First-principles data

Hf3Zr3N4O6 (space group Cm) | DFT (r2SCAN) | theoretical largest energy gap near the Fermi level: 3.275 eV | theoretical gap between the highest occupied and lowest unoccupied levels: 3.275 eV
ordered Si0.5Ge2.5N4 (space group Pm), V_Ge[0] (site 4 of 5), 42-atom cell | hybrid DFT (HSE06) (remark: doubtful) | theoretical largest energy gap near the Fermi level: 1.560 eV
Si2GeO6 (space group C2), V_O[0] (site 3 of 3), 54-atom cell | PBE0@PBE | theoretical largest energy gap near the Fermi level: 6.488 eV | theoretical gap between the highest occupied and lowest unoccupied levels: 6.488 eV
InGaZnO4 (space group R3m), V_O[0] (next to 1 Ga and 3 In), 28-atom cell | HSE06@PBE (remark: doubtful) | theoretical largest energy gap near the Fermi level: 1.631 eV; vs measured: undoped InGaZnO4 (R-3m): band gap = 3.5 eV (single crystal)
VS2O8 (space group R3), N substituting for O (site 8 of 8), 1 in 24 | revPBE (remark: doubtful) | theoretical largest energy gap near the Fermi level: 0.884 eV
HfSiO4 (space group Cmmm) | TPSS | theoretical largest energy gap near the Fermi level: 1.921 eV | theoretical gap between the highest occupied and lowest unoccupied levels: 1.921 eV; vs measured: HfSiO4 (amorphous): band gap = 6.0 eV
SnSi2 (space group Cm), C_Sn (site 1 of 4), 8.33% C | mBJ | theoretical largest energy gap near the Fermi level: 0.582 eV | theoretical gap between the highest occupied and lowest unoccupied levels: 0.582 eV
wurtzite CdS (space group P63mc) | RPBE | theoretical largest energy gap near the Fermi level: 1.338 eV | theoretical gap between the highest occupied and lowest unoccupied levels: 1.338 eV; vs measured: band gap = 2.4 eV (greenockite)
ordered Al0.25In0.75N (space group P-43m) | mBJ | theoretical largest energy gap near the Fermi level: 1.421 eV | theoretical gap between the highest occupied and lowest unoccupied levels: 1.421 eV
Ga4Al3N4P3 (space group Cm) | DFT (PBE) | theoretical largest energy gap near the Fermi level: 0.348 eV | theoretical gap between the highest occupied and lowest unoccupied levels: 0.348 eV
NaAlSTe (space group Pmm2) | DFT (PBE) (remark: doubtful) | theoretical largest energy gap near the Fermi level: 0.242 eV
ordered SnS0.75Se1.25 (space group Pm), P_S (site 1 of 3), 1 in 6 | DFT-LDA | theoretical largest energy gap near the Fermi level: 0.237 eV | theoretical gap between the highest occupied and lowest unoccupied levels: 0.000 eV
AlN, H_i[0], 48-atom cell | HSE06@PBE | theoretical largest energy gap near the Fermi level: 2.474 eV | theoretical gap between the highest occupied and lowest unoccupied levels: 2.175 eV | total spin magnetic moment of the cell: 1 μ_B | highest spin moment of any atom: 0.187 μ_B; vs measured: undoped AlN (2H, P63mc): band gap = 6.2 eV (300 K)
ordered GaAs0.8Sb0.2 (space group Cm), P_As (site 3 of 4), 1 in 12 | HSEsol | theoretical largest energy gap near the Fermi level: 1.020 eV | theoretical gap between the highest occupied and lowest unoccupied levels: 1.020 eV
ordered Sc0.5Al0.5N (space group Pmmm), V_Sc[0], under +1.6% of biaxial strain in the (100) plane ({110} on the underlying cubic axes), 64-atom cell | HSE03 (remark: doubtful: the moment doesn't fit the electron count, so bands are partly filled on this k-mesh) | theoretical largest energy gap near the Fermi level: 1.754 eV | theoretical gap between the highest occupied and lowest unoccupied levels: 0.000 eV | total spin magnetic moment of the cell: 2.242 μ_B | highest spin moment of any atom: 0.280 μ_B
Al6PAs3Sb2 (space group P1), S_As (site 3 of 3), 1 in 6 | PBEsol0 | theoretical largest energy gap near the Fermi level: 0.658 eV | theoretical gap between the highest occupied and lowest unoccupied levels: 0.000 eV
Cd3SSeTe (space group P3m1), Se_i[0], 24-atom cell | hybrid DFT (HSE06) | theoretical largest energy gap near the Fermi level: 1.052 eV | theoretical gap between the highest occupied and lowest unoccupied levels: 1.052 eV
KTaO3 (space group Pm-3m), As_O, 1 in 24 | DFT (PBEsol) | theoretical largest energy gap near the Fermi level: 0.506 eV | theoretical gap between the highest occupied and lowest unoccupied levels: 0.000 eV; vs measured: KTaO3 (Pm-3m): band gap = 3.5 eV (n-type)
ZnTe (space group I-4m2), Li_Zn, under +1.5% of biaxial strain in the (001) plane, 6.25% Li | DFT (PBEsol) | theoretical largest energy gap near the Fermi level: 1.232 eV | theoretical gap between the highest occupied and lowest unoccupied levels: 0.000 eV; vs measured: undoped ZnTe (zincblende, F-43m): band gap = 2.3 eV
ScSbSeTe2, Te_Se[0] in a sheet, 35-atom cell | HSEsol | theoretical largest energy gap near the Fermi level: 1.401 eV | theoretical gap between the highest occupied and lowest unoccupied levels: 1.401 eV
Li4NH (space group I41/a), O substituting for N, 1 in 10 | r2SCAN+D4 | theoretical largest energy gap near the Fermi level: 2.475 eV | theoretical gap between the highest occupied and lowest unoccupied levels: 0.000 eV
C, O_C in a sheet, 1 in 32 | DFT (PBE) | theoretical largest energy gap near the Fermi level: 0.583 eV | theoretical gap between the highest occupied and lowest unoccupied levels: 0.495 eV
Ga3BAs4 (space group P-43m), H_i[0], 32-atom cell | DFT (r2SCAN) | theoretical largest energy gap near the Fermi level: 0.245 eV | theoretical gap between the highest occupied and lowest unoccupied levels: 0.245 eV
L-SbOF, H_i[0], 24-atom cell | DFT (r2SCAN) | theoretical largest energy gap near the Fermi level: 2.135 eV | theoretical gap between the highest occupied and lowest unoccupied levels: 0.000 eV
ordered Rb0.5K0.5H (space group R-3m), H_i[0], 28-atom cell | PBE+D3 | theoretical largest energy gap near the Fermi level: 2.282 eV | theoretical gap between the highest occupied and lowest unoccupied levels: 0.469 eV
CuCrS2 (space group R3m), V_Cu[0], 28-atom cell | DFT (r2SCAN) (remark: doubtful: the moment doesn't fit the electron count, so bands are partly filled on this k-mesh) | theoretical largest energy gap near the Fermi level: 0.573 eV | theoretical gap between the highest occupied and lowest unoccupied levels: 0.000 eV; vs measured: CuCrS2 (R3m): band gap = 0.83 eV (nanostructure, UV-vis-NIR absorption)
ordered InAs0.25P0.75 (space group P-43m) | DFT (PBEsol) | theoretical largest energy gap near the Fermi level: 0.311 eV | theoretical gap between the highest occupied and lowest unoccupied levels: 0.311 eV
InGaTe2, sheet | MS2 | theoretical largest energy gap near the Fermi level: 1.576 eV | theoretical gap between the highest occupied and lowest unoccupied levels: 1.576 eV
matlockite-type SrFBr, S_Br, 1 in 8 | HSE06@PBE | theoretical largest energy gap near the Fermi level: 3.719 eV | theoretical gap between the highest occupied and lowest unoccupied levels: 2.003 eV | total spin magnetic moment of the cell: 1 μ_B | highest spin moment of any atom: 0.435 μ_B
LaOBiTe2 (space group Cmme), Se_Te (5-fold site), 1 in 12 | HSE06@PBE | theoretical largest energy gap near the Fermi level: 0.939 eV | theoretical gap between the highest occupied and lowest unoccupied levels: 0.939 eV
MgZn3O4 (space group P3m1), Ag substituting for Zn (site 4 of 6), 5.56% Ag | DFT (r2SCAN) | theoretical largest energy gap near the Fermi level: 1.363 eV | theoretical gap between the highest occupied and lowest unoccupied levels: 0.000 eV; vs measured: MgZn3O4 (alloy, P63mc): band gap = 3.83 eV (film, optical absorption)
ordered In0.25Ga0.75Se (space group P3m1), Bi_Se (site 4 of 4), 1 in 16 | hybrid DFT (HSE06) | theoretical largest energy gap near the Fermi level: 1.041 eV | theoretical gap between the highest occupied and lowest unoccupied levels: 0.000 eV